Simulation summary

Cs₃LiAg₂TeS₂ (space group P2₁/m), start: r²SCAN
functional: GW (G0W0 from r2SCAN)
calculated band gap: 2.56 eV

SrCuScS₃ (space group Cmcm)
functional: HSE06 hybrid DFT
calculated band gap: 1.89 eV
lab value: band gap 2.24 eV (powder, diffuse reflectance)

MgZn₂As₂ (space group P3̄m1)
functional: G0W0 with spin-orbit coupling
calculated band gap: 0.79 eV

Ca₂Sb₂O₇ (calcium pyroantimonate) (space group Fd3̄m)
functional: HSEsol
calculated band gap: 1.75 eV
lab value: Ca2Sb2O7 (Imma): band gap 4.02 eV

AgCuCdSiSe₄ (space group I4̄)
functional: HSE06 hybrid DFT
calculated band gap: 1.38 eV

BiAl(BO3)2 (space group R-3)
functional: HSE06 hybrid DFT
calculated band gap: 5.59 eV

NaMg2AlTe4 (space group P-42m)
functional: HSE06 hybrid DFT
calculated band gap: 2.44 eV

PbGaF₅ (space group P2₁2₁2₁)
functional: DD-r2SCANH with spin-orbit coupling
calculated band gap: 8.17 eV